Computed values

CrB-type TaB (under +4.5% shear between [100] and [010]) was studied in HSE03, where its minimum optical phonon frequency ω_min at the Γ point (imaginary modes negative) equals 165.1 cm^-1. ordered GaP0.75As0.25 (P3m1) was studied in SevenNet-l3i5+D3(BJ) (machine-learned potential), where its enthalpy of formation equals -0.37 eV atom⁻¹. Within DFT-HSE06, FeBe3 (P4/mmm) (-0.8% [110] uniaxial strain) (remark: not the ground state; doubtful: it relaxed to a cell whose proportions differ from the given one's by over 8%) is found to have an average volume per atom of 8.7 Å³/atom. Within DFT-r2SCAN, Li3Ag2AuF6 (C2/m) is found to have a conduction-band effective mass of 1.20 m_0. MgCd2Zn2S5 (Imm2) ((001) plane strained biaxially by +0.5%) was studied in DFT-r2SCAN, where its strain energy E_s equals 0.228 meV atom⁻¹ and its mean biaxial stress (tension positive) equals 0.323 GPa. SrLu2S2H4 (I4/mmm) was studied in DFT-r2SCAN, where its conduction-band effective mass equals 0.71 m_0. KLi2As (Pmmn) was studied in DFT-HSE06, where its density ρ equals 2.281 g cm⁻³, its mean nearest-neighbour distance equals 2.791 Å, its lattice parameter a equals 4.436 Å, its b lattice parameter equals 6.682 Å, its c equals 6.284 Å and its mean nearest-neighbour (NN) distance of arsenic for a coordination number of 6 equals 2.600 Å. Experimentally, it has a = 4.458, b = 6.715, c = 6.27 Å (on the paper's own axes). MgGa2SiO6 (I4/m) was studied in DSH, where its theoretical minimum direct band gap equals 2.691 eV. Within PET-OMAD-S (machine-learned potential), SrSnC (P4/nmm) is found to have an average volume per atom of 22.6 Å³/atom. BaPb2S3 (P-3m1) was studied in vdW-DF-cx (remark: doubtful: it includes the strain energy of another functional's geometry), where its enthalpy of formation equals -1.26 eV atom⁻¹. Ti2AlN (P63/mmc) (+0.5% biaxial strain in the (0001) plane) was studied in DFT-HSE06, where its theoretical bandgap energy equals 0.00 eV. In experiments on unstrained Ti2AlN (MAX phase, P63/mmc), the band gap is 0 eV (a metal, no gap). Cr4Pd (Fmmm) was studied in DFT-r2SCAN, where its average volume per atom equals 12.1 Å³/atom. Within DFT-r2SCAN, KNO3 (R3m) ((10-10) plane strained biaxially by -0.5%) is found to have a conduction-band effective mass of 2.79 m_0. In2PBi (P3m1) was studied in DFT-PBEsol, where its enthalpy of formation equals 0.02 eV atom⁻¹. Na4AuI2Cl (P2/m) was studied in DFT-r2SCAN, where its density ρ equals 4.145 g cm⁻³, its mean nearest-neighbour distance equals 3.002 Å, its lattice parameter a equals 7.436 Å, its b lattice parameter equals 4.349 Å, its c equals 7.607 Å and its conventional unit cell angle β equals 109.7 deg. Within PET-MAD-S 1.6 (machine-learned potential), B3PAsSb (P3m1) is found to have a minimum optical phonon frequency ω_min at the Γ point (imaginary modes negative) of 101.2 cm^-1, a lattice thermal conductivity (κ_xx + κ_yy + κ_zz)/3 at 300 K of 185.5 W/mK, an in-plane (⊥ c) lattice thermal conductivity at 300 K of 229.3 W/mK, a κ_ph ∥ c at 300 K of 97.79 W/mK and an isotopically pure lattice thermal conductivity κ_pure at 300 K, averaged over x, y and z of 214.8 W/mK. CrO (P42/mmc) was studied in OFR2 (remark: not the ground state), where its mean density of states in a window of roughly ±0.2 eV centred on E_F equals 0.449 states/eV per atom, its average Fermi velocity equals 3.214 10⁵ m/s, its spin polarization around the Fermi energy equals 38.97 % and its highest spin magnetic moment among all atomic sites equals 3.028 μB. Within DFT-PBEsol, SiGe (R-3m) (+0.75% biaxial strain in the (0001) plane) is found to have a strain energy E_s of 1.431 meV atom⁻¹ and a mean biaxial stress (tension positive) of 1.419 GPa. Within optB86b-vdW, MgSnCu3Ag (R3m) is found to have a mean density of states in a window of roughly ±0.2 eV centred on E_F of 0.162 states/eV per atom. BaAu2P4 (Fddd) (+1% biaxial strain in the (010) plane) was studied in HISS, where its theoretical minimum direct band gap equals 1.353 eV, its strain energy E_s equals 0.780 meV atom⁻¹ and its mean biaxial stress (tension positive) equals 0.543 GPa. Within DFT-PBEsol, Mg6HfO8 (Fm-3m) is found to have an enthalpy of formation of -2.82 eV atom⁻¹. Sc4ZrHg (P4/mmm) was studied in DFT (LDA), where its mean density of states in a window of roughly ±0.4 eV centred on E_F equals 1.463 states/eV per atom. rock salt GaTe (under +6.75% shear between [001] and [110]) was studied in DFT-HSE06, where its theoretical bandgap energy equals 0.00 eV. Experiment gives unstrained GaTe (layered, C2/m) a band gap of 1.66 eV (300 K). Li2Ca2PAs (P-6m2) was studied in MACE-MPA-0 (machine-learned potential), where its enthalpy of formation equals -1.01 eV atom⁻¹.